Simulation summary

Ga2Si2Sr3 (Immm) by r2SCAN -> average formation energy E_f for a vacancy set 1.61 eV
Ba3Bi4O12 (Im-3m) by r²SCAN+rVV10 -> bulk modulus B 126 GPa
FO3PSn (P21/c) by r²SCAN+rVV10 -> theoretical band gap 3.7 eV
B2CoW2 (Immm) by r²SCAN+rVV10 -> mean atomic volume 10 A^3/atom [observed: volume 10.26 Å³/atom (diffraction)]
GePt3 (I4/mcm), (101) slab by r2SCAN -> r²SCAN adsorption energy E_ads of molecularly adsorbed H2O -0.42 eV
Se3Zr (P21/m) by vdW-DF-cx -> net spin moment 0.0 μB per atom
Mn16MoRh15Si16 (Cm) by r2SCAN -> bulk modulus B 151 GPa
elpasolite Cl6Cs2LaLi by r²SCAN+rVV10 -> average sound velocity vm 2.11 km s⁻¹, max. P-wave velocity VP over all directions 3.44 km s⁻¹, minimum sound velocity over all directions 1.89 km s⁻¹, polycrystalline specific acoustic impedance ρv_L 11.9 MRayl, Cahill minimum thermal conductivity κ_min at 300 K 0.40 W m⁻¹ K⁻¹
NbP2 (C2/m), (111) slab by r2SCAN -> surface energy σ 1.4 J m-2
KSbSe2 (P-1) by r²SCAN+rVV10 -> theoretical direct gap Eg^dir 1.71 eV
Al2SiTe (I-42d) by HSE06+D3 -> mean atomic volume 25 A^3/atom
HgSe2Te (C2/m), neutral tellurium vacancy (VTe), tellurium-rich environment by r²SCAN+rVV10 -> formation enthalpy 0.6 eV
AuPt4Zn (Cmmm), (131) slab by PET-MAD, on structures that it relaxed and DFT didn't (remark: on (131), nearest to Pt) -> MLIP energy of adjacent coadsorbed CH4 fragments (MLIP-relaxed structures) -0.07 eV
Al16CdGe8Mg7N32 (I-42m) by r²SCANh -> bandgap calculated with spin–orbit coupling (SOC) 4.43 eV, D_calc 4.10 g cm⁻³, energy above the lowest-energy combination of other phases 44 meV atom⁻¹
LuN3Zr2 (Immm) by r2SCAN -> lowest plasma frequency ωp along any direction 5.93 eV, highest Drude plasma frequency along any direction 7.15 eV, plasma energy along the a direction 7.11 eV, ωp (E ∥ b) 7.15 eV, ħω_p,c 5.93 eV, root mean square Fermi velocity 9.24 10⁵ m/s
KLiTe2 (Pnma) by r²SCAN+rVV10 -> D_calc 3.93 g cm⁻³, energy above the lowest-energy combination of other phases 42 meV atom⁻¹, E_coh 2.82 eV per atom
Hf6RuSb2 (P-62m), (10-10) slab by the study of adsorption in HSE06+D4 (starting from r²SCAN's structures) -> H* adsorption energy ΔE_ads (hybrid DFT, HSE06+D4) -1.55 eV
NiO6Sr2Te (P-1) by HSE06 -> largest atomic magnetic moment 1.73 Bohr magnetons, Js 0.00 T, energetic preference for ferromagnetism over the lowest-lying alternative ordering -18 meV per magnetic atom
In18Mo2TeO36 (P-3) by HSE06 -> theoretical band gap 3.4 eV
double perovskite O6SbSr2Y by HSE06 -> ΔHf -2.8 eV per atom
Rh6AuIn5 (Cmmm) by r2SCAN -> net spin moment 0.0 μB per atom
PbSn3Te4 (Pm-3m) by r²SCAN+rVV10 -> bulk modulus B 46 GPa
Ca7MgO16Zn8 (Cm), (010) slab by r2SCAN (remark: perhaps lowered by a distortion) -> surface energy σ 1.4 J m-2
Ir3NiSi2 (P21/m) by r2SCAN -> net spin moment 0.0 μB per atom
Sc6Co5 (I4/mmm), elements: metals by r2SCAN -> lowest antisite pair formation energy 2.17 eV
Am2MnN3 (Immm) by r2SCAN -> mean atomic volume 13 A^3/atom
CdNi6Y12 (Im-3) by r2SCAN (remark: the magnetic order is undecided) -> largest atomic magnetic moment 0.08 Bohr magnetons, Js 0.05 T, absolute value of the spin polarization at EF 3 %
Fe3GaTa2 (P63/mmc) by r2SCAN -> D_calc 12.17 g cm⁻³, energy above the lowest-energy combination of other phases -40 meV atom⁻¹, E_coh 5.65 eV per atom, density of states at the Fermi level 0.67 per eV per atom
Ruddlesden-Popper Mn2O7Sr3 by r2SCAN -> elongation ratio of the Wulff shape 1, Wulff shape flatness 1.72, area fraction of the dominant facet family in the Wulff shape 47 %, formation energy of a 5-nanometer particle -2.605 eV per atom
Ag2HgS2Se2Sn (C2) by r²SCAN+rVV10 -> mean atomic volume 26 A^3/atom
AlCdSSb (R3m) by r²SCAN+rVV10, without spin-orbit coupling, averaged at 300 K, over all directions -> average hole effective mass 0.44 m_e
C3Cr2Ta2 (C2/m) by PBEsol -> bulk modulus B 269 GPa